{"compound": "NaSrTiNbO6", "space_group": "F-43m", "method": "BEEF-vdW", "atomic volume [A^3/atom]": 12.5}
{"compound": "ThBi", "space_group": "Pm-3m", "method": "DFT-HSE06", "atomic volume [A^3/atom]": 30.2}
{"compound": "TaMo2Se2Te4", "space_group": "P3m1", "method": "DFT (LDA)", "atomic volume [A^3/atom]": 23.4}
{"compound": "Ga8N7Sb", "space_group": "I-42m", "method": "DFT-r2SCAN", "atomic volume [A^3/atom]": 13.1}
{"compound": "C10H6Te2", "space_group": "P-1", "observed": "volume = 13.11 Å³/atom (298 K, diffraction)", "method": "HSE06+D3", "atomic volume [A^3/atom]": 13.2}
{"compound": "ordered Hf0.5Zr0.5MoS2Se2", "space_group": "C2/m", "method": "GFN1-xTB (tight binding)", "remark": "doubtful: it relaxed to a cell whose proportions differ from the given one's by over 8%", "atomic volume [A^3/atom]": 21.4}
{"compound": "PbCdSnTe3", "space_group": "P3m1", "method": "vdW-DF3-opt2", "atomic volume [A^3/atom]": 31.3}
{"compound": "CeSeF", "space_group": "P63/mmc", "method": "DFT-r2SCAN", "atomic volume [A^3/atom]": 20.4}
{"compound": "Cu2HgSiSeS2Te", "space_group": "Cm", "method": "DFT-r2SCAN", "atomic volume [A^3/atom]": 22.2}
{"compound": "Ti8Mn3Ag", "space_group": "P4/mmm", "method": "DFT-PBEsol", "atomic volume [A^3/atom]": 14.7}
{"compound": "Ba3Cd4Ge2", "space_group": "C2/m", "method": "DFT-r2SCAN", "atomic volume [A^3/atom]": 31.5}
{"compound": "Cd3SeTe2", "space_group": "P-3m1", "method": "DFT-PBEsol", "atomic volume [A^3/atom]": 25.5}